DFT results

SrCeO3 in P3m1, -4.5% biaxial strain in the (0001) plane by DFT-r2SCAN → energy relative to the unstrained cell 53.32 meV/atom, mean in-plane stress, positive in tension -13.13 GPa
MoVC in P3m1, #156, +1% biaxial strain parallel to (11-20) by DFT-r2SCAN → density of states within about 0.2 eV of the Fermi level 0.488 states/eV per atom, mean Fermi velocity 4.729 10⁵ m/s, energy relative to the unstrained cell 3.985 meV/atom, mean in-plane stress, positive in tension 5.559 GPa
VSiC2 in P63mc, #186 by PET-OMat-S (machine-learned potential) → volume 11.1 Å³/atom
brucite-type H2MnO2 by rev-vdW-DF2 (remark: not the ground state) → energy of formation -1.15 eV/atom; vs experiment: formation enthalpy = -695.4 kJ/mol (298 K, precipitate)
NiS in Fm-3m, +4.5% uniaxial strain along [111] by DFT (LDA) → calculated band gap 0.00 eV; vs experiment: unstrained NiS (hexagonal NiAs-type, low-temperature phase, P63/mmc): band gap = 0.15 eV (single crystal, optical reflectivity)
MgGeZnO3 in P3m1, #156 by DFT-PBE → hole mass (harmonic mean over directions) 1.540 m_e
SnTiPb2O6 in P4/mmm, #123 by PBE0 → calculated smallest direct gap 3.792 eV
rocksalt rubidium iodide by GLLB-SC → calculated band gap 7.32 eV; vs experiment: band gap = 6.1 eV (rocksalt)
LiBSiSe4 in I-4 by DFT-PBEsol (remark: without LO-TO splitting) → top optical phonon 592 cm-1
VScSi in Pnma, #62 by DFT-PBE → energy of formation -0.58 eV/atom
NiPdPtFe in R3m, #160 by LAK → net moment 1.08 μB/atom
Mg2GeSiN4 in Pc, #7, +1.5% axial strain in the [001] direction by DFT-PBE → volume 11.5 Å³/atom